A Ta(Ti) center in Ag₂CdTiO₄ (space group P3̄m1) (sublattice concentration 1/4) was studied in GGA-PBEsol, where its lattice parameter a equals 3.126 Å, its cell parameter along the c axis equals 12.81 Å, its mean dopant–neighbour distance over the 6 closest atoms equals 2.046 Å and its volume change per atom equals 1.075 %.
Cd₃F₂Br₄ (space group I4/mmm) was studied in GGA-PBEsol, where its lattice parameter a equals 7.917 Å, its cell parameter along the c axis equals 8.469 Å, its D_calc equals 4.348 g/cm3, its average nearest-neighbour interatomic distance equals 2.410 Å and its shortest interatomic distance equals 2.117 Å.
delafossite PdCoO₂ was studied in GGA-PBEsol, where its lattice parameter a equals 2.813 Å and its cell parameter along the c axis equals 17.63 Å. As measured, PdCoO2 (R-3m) has a = 2.83, c = 17.73 Å (3R delafossite, 300 K).
Fe₄N (space group Pm3̄m) was studied in GGA-PBEsol, where its lattice parameter a equals 3.700 Å. Measurements on it find a = 3.784 Å (γ').
Within GGA-PBEsol, a Ti(Nb) center in Ba₄Nb₂O₉ (space group P6₃/m) (sublattice concentration 1/4) is found to have a lattice parameter a of 6.042 Å, a cell parameter along the c axis of 16.52 Å, a mean dopant–neighbour distance over the 3 closest atoms of 1.842 Å and a volume change per atom of -0.893 %.
A K(Ba) center in Ba₂NbTiO₆ (space group P4/mmm) (sublattice concentration 1/6) was studied in GGA-PBE, where its lattice parameter a equals 4.082 Å, its cell parameter along the c axis equals 8.131 Å, its mean dopant–neighbour distance over the 12 closest atoms equals 2.898 Å and its volume change per atom equals -0.628 %.
Within LDA, Ge substituting for In (3-fold site) in In5GaN3As3 (space group P31m) (20% Ge) is found to have a lattice parameter a of 6.474 Å, a cell parameter along the c axis of 6.475 Å, a mean dopant–neighbour distance over the 3 closest atoms of 2.422 Å and a volume change per atom of -1.169 %.
GeSi₃ (space group P4̄m2) was studied in GGA-PBEsol, where its lattice parameter a equals 3.890 Å and its cell parameter along the c axis equals 5.490 Å.
Au2Ge2Te5 (space group P-3m1) was studied in GGA-PBE, where its lattice parameter a equals 4.217 Å, its cell parameter along the c axis equals 15.29 Å, its D_calc equals 8.304 g/cm3, its average nearest-neighbour interatomic distance equals 2.921 Å and its shortest interatomic distance equals 2.870 Å.
Within GGA-PBEsol, zinc-blende CdS (space group F4̄3m) is found to have a lattice parameter a of 5.834 Å, a D_calc of 4.832 g/cm3, an average nearest-neighbour interatomic distance of 2.526 Å and a mean separation ⟨d⟩ between sulfur and its 4 closest neighbors of 2.526 Å. When it is measured, a = 5.832 Å (cubic, 300 K) and the density is 4.83 g/cm³ (cubic, 298 K).
A Pb(Ga) center in GaAlN₂ (space group Pmn2₁) (sublattice concentration 1/8) was studied in GGA-PBEsol, where its lattice parameter a equals 3.179 Å, its cell parameter along the b axis equals 5.519 Å, its cell parameter along the c axis equals 5.162 Å, its mean dopant–neighbour distance over the 4 closest atoms equals 2.243 Å and its volume change per atom equals 3.555 %.
Within PBE+D3(BJ), a Cl(S) center (site 1 of 7) in W₄S₇Se (space group P3m1) (sublattice concentration 1/28) is found to have a lattice parameter a of 3.167 Å, a cell parameter along the c axis of 24.45 Å, a mean dopant–neighbour distance over the 3 closest atoms of 2.526 Å and a volume change per atom of 0.016 %.
Within PBE+D3(BJ), a Cl(Se) center (next to 3 Sn) in SnPtSe₄ (space group P3̄m1) (sublattice concentration 1/16) is found to have a lattice parameter a of 3.812 Å, a cell parameter along the c axis of 10.87 Å, a mean dopant–neighbour distance over the 3 closest atoms of 2.799 Å and a volume change per atom of 1.203 %.
Within GGA-PBEsol, Ga₆P₃AsSb₂ (space group Pm) is found to have a lattice parameter a of 6.983 Å, a cell parameter along the b axis of 4.029 Å and a cell parameter along the c axis of 9.856 Å.
An As(Ge) center in GeSi₅ (space group P1̄) (sublattice concentration 1/4) was studied in GGA-PBE, where its lattice parameter a equals 3.902 Å, its cell parameter along the b axis equals 6.763 Å, its cell parameter along the c axis equals 10.28 Å, its mean dopant–neighbour distance over the 4 closest atoms equals 2.472 Å and its volume change per atom equals -0.314 %.
Within GGA-PBEsol, NbTe₄ (space group P4/mcc) is found to have a lattice parameter a of 6.466 Å, a cell parameter along the c axis of 6.774 Å, a D_calc of 7.075 g/cm3, an average nearest-neighbour interatomic distance of 2.862 Å and a mean separation ⟨d⟩ between niobium and its 8 closest neighbors of 2.862 Å. Measurements on it find a = 6.502, c = 6.836 Å (295 K, powder XRD).
Within GGA-PBE, InGaAl₂N₄ (space group Cm) is found to have a lattice parameter a of 12.01 Å, a cell parameter along the b axis of 3.247 Å and a cell parameter along the c axis of 11.31 Å.
S substituting for B (6-fold site) in MnIrB2P2 (space group P1) (1 in 12) was studied in GGA-PBEsol, where its lattice parameter a equals 3.172 Å, its cell parameter along the b axis equals 4.369 Å, its cell parameter along the c axis equals 5.178 Å, its mean dopant–neighbour distance over the 6 closest atoms equals 2.486 Å and its volume change per atom equals 1.204 %.
Sn₄S₅Te₂Se (space group Cm) was studied in r²SCAN, where its lattice parameter a equals 13.30 Å, its cell parameter along the b axis equals 7.622 Å, its cell parameter along the c axis equals 7.845 Å and its ∠(a, c) of the conventional cell equals 125.8 °.
In (space group I4/mmm) was studied in GGA-PBEsol (remark: doubtful: the k-mesh, or the interpolation on it, may be too coarse), where its lattice parameter a equals 3.452 Å, its cell parameter along the c axis equals 4.284 Å and its average nearest-neighbour interatomic distance equals 3.248 Å. In experiments on it, a = 3.25, c = 4.95 Å (tetragonal, 298 K).
An O(N) center (next to 2 In, 2 Sc and 2 Y) in Y₂ScInN₄ (space group Pmmm) (sublattice concentration 1/16) was studied in GGA-PBE, where its lattice parameter a equals 3.396 Å, its cell parameter along the b axis equals 4.717 Å, its cell parameter along the c axis equals 6.847 Å, its mean dopant–neighbour distance over the 6 closest atoms equals 2.485 Å and its volume change per atom equals 0.840 %.
Within GGA-PBEsol, a Ta(W) center (site 1 of 3) in W₃MoO₁₂ (space group P4) (sublattice concentration 1/6) is found to have a lattice parameter a of 5.329 Å, a cell parameter along the c axis of 7.905 Å, a mean dopant–neighbour distance over the 5 closest atoms of 1.923 Å and a volume change per atom of 3.872 %.
Within r²SCAN, Sn₆Ge₃Si₅ (space group Cm) is found to have a lattice parameter a of 18.51 Å, a cell parameter along the b axis of 4.210 Å, a cell parameter along the c axis of 10.24 Å and a ∠(a, c) of the conventional cell of 111.8 °.
Within GGA-PBEsol, Ba₂NbSnO₆ (space group P4/mmm) is found to have a lattice parameter a of 4.142 Å, a cell parameter along the c axis of 8.328 Å, a D_calc of 6.768 g/cm3, an average nearest-neighbour interatomic distance of 2.212 Å and a mean separation ⟨d⟩ between niobium and its 6 closest neighbors of 2.037 Å.